{"compound": "Sn₃Pb₃Si₂", "space_group": "Pmm2, no. 25", "system": "2 GPa", "method": "PET-OMat-S (machine-learned potential)", "volume per atom [Å³ per atom]": 33}
{"compound": "Li₂Ca₂Mg₂O₅", "space_group": "P3̄m1, no. 164", "method": "MACE-MPA-0 (machine-learned potential)", "remark": "without LO-TO splitting", "highest-frequency Γ mode without LO–TO splitting [cm-1]": 572}
{"compound": "Na5FBr4", "space_group": "I4/mmm", "method": "GGA-PBE", "volume per atom [Å³ per atom]": 27}
{"compound": "Sc₃MoN", "space_group": "Pm3̄m, no. 221", "method": "GGA-PBEsol", "bulk modulus B_0 [GPa]": 129}
{"compound": "Fe3Sn", "space_group": "Pm-3m", "method": "GGA-PBE", "c12 [GPa]": 103.0, "c44 [GPa]": 89.61, "maximum site-projected spin moment [Bohr magnetons]": 2.388, "Poisson's ratio ν_H in the Hill approximation": 0.294, "polycrystalline longitudinal sound velocity [km s⁻¹]": 4.867, "v_t (polycrystal) [km s⁻¹]": 2.627, "expt.": "Fe3Sn (P63/mmc): ordered moment 2.2 μB (for Fe, saturation magnetisation)"}
{"compound": "InCuO", "space_group": "P-42m", "method": "GGA-PBEsol", "formation enthalpy [eV atom⁻¹]": -0.4}
{"compound": "HfTa2Si3C6", "space_group": "P3m1", "method": "GGA-PBE", "formation enthalpy [eV atom⁻¹]": 0.0}
{"compound": "FeCo₂Pt", "space_group": "Pmm2, no. 25", "system": "uniaxial [010] strain of +2.4%, laterally clamped", "method": "LDA (VWN)", "magnetization M [μB per atom]": 1.6}
{"compound": "beta-Y₂Si₂O₇", "system": "biaxial ε_∥ = +3%, (001) plane", "method": "PET-MAD-S 1.6+D3(BJ) (machine-learned potential)", "energy difference ΔE with respect to the unstrained lattice [meV/atom]": 14.64, "average in-plane stress (tensile positive) [GPa]": 5.931}
{"compound": "GaAlAsSb", "space_group": "R3m", "system": "+2.4% biaxial strain in the (0001) plane", "method": "PET-OMAD-S (machine-learned potential)", "energy difference ΔE with respect to the unstrained lattice [meV/atom]": 10.27, "average in-plane stress (tensile positive) [GPa]": 2.578}
{"compound": "cubic perovskite PbSnO₃", "method": "GGA-PBEsol", "volume per atom [Å³ per atom]": 13, "expt.": "PbSnO3 (Fd-3m): volume 15.39 Å³/atom (diffraction)"}
{"compound": "CuBiAsCl", "space_group": "R3m, no. 160", "system": "1 GPa", "method": "PET-OMAD-S+D3(BJ) (machine-learned potential)", "volume per atom [Å³ per atom]": 24}
{"compound": "NbZrCrN₃", "space_group": "P3m1, no. 156", "method": "MACE-MPA-0 (machine-learned potential)", "formation enthalpy [eV atom⁻¹]": -1.0}
{"compound": "InTe", "system": "sheet", "method": "SevenNet-l3i5 (machine-learned potential)", "frequency of the lowest Γ-point optical mode (negative values denote imaginary frequencies) [cm-1]": 22.28}
{"compound": "CoPd₃Ni₂Si₃", "space_group": "I4̄m2, no. 119", "system": "12 GPa", "method": "GGA-PBEsol", "N(E) within ~0.2 eV of E_F [states/eV per atom]": 0.618}
{"compound": "As₂Sb₂SeTe₅", "space_group": "Pm, no. 6", "system": "biaxial ε_∥ = +1%, (001) plane", "method": "SevenNet-0+D3(BJ) (machine-learned potential)", "energy difference ΔE with respect to the unstrained lattice [meV/atom]": 0.806, "average in-plane stress (tensile positive) [GPa]": 0.453}
{"compound": "In2Ga2N3Sb", "space_group": "Amm2", "method": "PET-OMAD-S (machine-learned potential)", "remark": "without LO-TO splitting", "highest-frequency Γ mode without LO–TO splitting [cm-1]": 537}
{"compound": "Sr", "space_group": "P63/mmc", "method": "GGA-PBE", "N(E) within ~0.2 eV of E_F [states/eV per atom]": 1.268, "avg. Fermi velocity v_F [10⁵ m/s]": 2.990}
{"compound": "NaLiNb₂O₆", "space_group": "R3, no. 146", "system": "+2% biaxial strain in (0001), no Poisson relaxation", "method": "r2SCAN meta-GGA", "calculated bandgap energy [eV]": 3.5}
{"compound": "KTiS₂", "space_group": "R3̄m, no. 166", "system": "biaxial ε_∥ = -3%, (112̄0) plane", "method": "GGA-PBE", "volume per atom [Å³ per atom]": 20}
{"compound": "Mg3ZnSe4", "space_group": "P-6m2", "method": "PW91", "formation enthalpy [eV atom⁻¹]": -1.1}
{"compound": "AsSbSTe2", "space_group": "R3m", "system": "at 4 GPa", "method": "DFT-LDA", "remark": "without LO-TO splitting", "highest-frequency Γ mode without LO–TO splitting [cm-1]": 228}
{"compound": "In₂PAs", "space_group": "P4̄m2, no. 115", "system": "uniaxial [001] strain of +2.25%", "method": "DFT-LDA", "volume per atom [Å³ per atom]": 27}
{"compound": "antiperovskite Mn₃PdN", "system": "spin-polarized, FM", "method": "GGA-PBE", "N(E) within ~0.4 eV of E_F [states/eV per atom]": 0.818, "spin polarisation in the vicinity of the Fermi level [%]": 12.94, "maximum site-projected spin moment [Bohr magnetons]": 2.949}